HSE06 gives InAl2P2Sb in #8 a computed electronic band gap of 0.9 eV. r²SCAN+D3(BJ) predicts that 1T-TiS2 in #164 (uniaxial strain ε = +1% along [11-20]) has an average volume per atom of 19 Å³/atom. Experiment gives unstrained TiS2 (P-3m1) a volume of 18.96 Å³/atom (diffraction). MACE-MPA-0 (machine-learned potential) gives CaHfSb2 in R3m (remark: without LO-TO splitting) a maximum zone-center phonon frequency (no LO-TO splitting) of 172 1/cm. PBEsol predicts that chalcopyrite AgGaSe2 in #122 has an E_form of -0.4 eV atom⁻¹. When AgGaSe2 (I-42d) is measured, the formation enthalpy is -239.4 kJ/mol, or -0.6203 eV/atom (298 K, EMF). AM05 gives RuPt in #123 (remark: without LO-TO splitting) a maximum zone-center phonon frequency (no LO-TO splitting) of 213 1/cm. PBEsol predicts that CrSi2 in #70 has a VRH shear modulus G of 146.9 GPa, a Young's modulus (Voigt–Reuss–Hill average) of 357.4 GPa, a ν_H of 0.217, a longitudinal acoustic velocity (polycrystalline average) of 8.861 km s⁻¹, an aggregate shear-wave velocity V_S of 5.329 km s⁻¹ and an elastic Debye temperature θ_D of 775.7 K. As measured, CrSi2 (P6222) has a shear modulus of 147 GPa, a Young's modulus of 354.6 GPa, a Poisson's ratio of 0.16 (single crystal) and a Debye temperature of 793 K (single crystal, from elastic constants, from the single-crystal elastic constants of Nakamura). MACE-MPA-0 (machine-learned potential) gives FeAsF6 in #148 (remark: not the ground state; doubtful: it relaxed to a cell whose proportions differ from the given one's by over 8%) a lowest zone-centre optic mode frequency (negative when imaginary) of 42.96 1/cm. SevenNet-l3i5 (machine-learned potential) gives SnGeSi in #156 ((0001) biaxial strain, ε_∥ = +2%, ε_⊥ = 0) (remark: without LO-TO splitting) a maximum zone-center phonon frequency (no LO-TO splitting) of 388 1/cm. HSE06 predicts that CoTeI in Pmmn (+0.8% uniaxial strain along [100]) has a computed electronic band gap of 0.0 eV. r2SCAN gives BaHfN2 in P4/nmm an E_form of -1.6 eV atom⁻¹. LDA gives CaAg5Mg in #119 an E_form of -0.2 eV atom⁻¹. r2SCAN gives Al4AsSb3 in I-42m an average volume per atom of 28 Å³/atom.